Computed values

Task: estimate the PET-OMat-S (machine-learned potential) result for Al2NAs (space group No. 6).
Answer: atomic volume 16 Å3/atom

Experimentally, unstrained CsGaS2 (C2/c) has a volume of 30.83 Å³/atom (diffraction).
Task: estimate the DFT-PBE result for CsGaS2-mC16 (space group C2/c) (+1.2% biaxial strain in the (001) plane).
Answer: atomic volume 34 Å3/atom

Task: estimate the DFT-PBE result for SrHg2Si2 (space group Imm2) (+2.4% biaxial strain in the (001) plane).
Answer: atomic volume 25 Å3/atom

Task: estimate the MACE-MPA-0 (machine-learned potential) result for Al2YLaO6 (space group No. 155) ((0001)-plane biaxial strain: +0.8%).
Answer: atomic volume 11 Å3/atom

In the lab, PbZrO3 (Pbam) shows a volume of 14.25 Å³/atom (300 K, diffraction).
Q: What does TPSS give for cubic PbZrO3 (space group Pm-3m)?
A: The atomic volume is 15 Å3/atom.

Q: What does SevenNet-l3i5 (machine-learned potential) give for MnFe2Pd2Ni7 (space group Pmm2) (+0.8% uniaxial strain along [010])?
A: The atomic volume is 12 Å3/atom.

Task: estimate the DFT-PBE result for Ti8C5 (space group R-3m) (+1.5% uniaxial strain along [0001]).
Answer: atomic volume 13 Å3/atom

Task: estimate the DFT (LDA) result for NbBa2ScO6 (space group No. 123) ((001)-plane biaxial strain: +1.6%).
Answer: atomic volume 14 Å3/atom

Experiment gives In2O3 (R-3c) a volume of 12.61 Å³/atom (diffraction).
Q: What does DFT-PBEsol give for indium sesquioxide (In2O3) (space group No. 148)?
A: The atomic volume is 13 Å3/atom.

Task: estimate the PET-OMat-S (machine-learned potential) result for Al2CuCo (space group No. 123) (at 6 GPa).
Answer: atomic volume 12 Å3/atom

Task: estimate the rigid-ion Morse (force field) result for ZrTiO4 (space group Cmmm).
Answer: atomic volume 12 Å3/atom

Task: estimate the DFT-PBE result for Y5Fe5In (space group Cmcm).
Answer: atomic volume 21 Å3/atom

In experiments on unstrained AuTe2I (Pmma), the volume is 30.24 Å³/atom (diffraction).
Q: What does SevenNet-l3i5 (machine-learned potential) give for AuTe2I (space group No. 51) ((001)-plane biaxial strain: -1%)?
A: The atomic volume is 32 Å3/atom.

Q: What does DFT-PBEsol give for Ag5As (space group No. 155) ((0001)-plane biaxial strain: -1.6%)?
A: The atomic volume is 17 Å3/atom.

Q: What does DFT-PBE give for Si2CGe (space group No. 156) (ε_[0001] = -1.5%, uniaxial)?
A: The atomic volume is 15 Å3/atom.

Task: estimate the rigid-ion Morse (force field) result for Sn2SiGeO8 (space group No. 47) (ε_[100] = -0.5%, uniaxial).
Answer: atomic volume 10 Å3/atom

Q: What does DFT (LDA) give for MgPbSe2 (space group No. 187)?
A: The atomic volume is 31 Å3/atom.

Task: estimate the Stillinger-Weber (force field) result for ZnCd2Se3 (space group No. 156) ((11-20)-plane biaxial strain: +1.5%).
Answer: atomic volume 26 Å3/atom

Q: What does DFT-PBEsol give for In6Ag4Rb (space group No. 187)?
A: The atomic volume is 23 Å3/atom.

When FeCoNa2F7 (C2/c) is measured, the volume is 12.75 Å³/atom (293 K, diffraction).
Task: estimate the PBE+U result for orthorhombic weberite FeCoNa2F7.
Answer: atomic volume 13 Å3/atom

Q: What does PET-OMAD-S (machine-learned potential) give for V2Nb2CN3 (space group No. 8)?
A: The atomic volume is 10 Å3/atom.

Task: estimate the DFT-PBEsol result for SnFe2PbO6 (space group No. 146) (ε_[0001] = -0.8%, uniaxial).
Answer: atomic volume 12 Å3/atom

Task: estimate the PET-MAD-S 1.6 (machine-learned potential) result for LiNbS3 (space group R3c).
Answer: atomic volume 19 Å3/atom

Task: estimate the DFT-PBEsol result for Al3Hf3C5 (space group No. 194) ((0001)-plane biaxial strain: -1%).
Answer: atomic volume 12 Å3/atom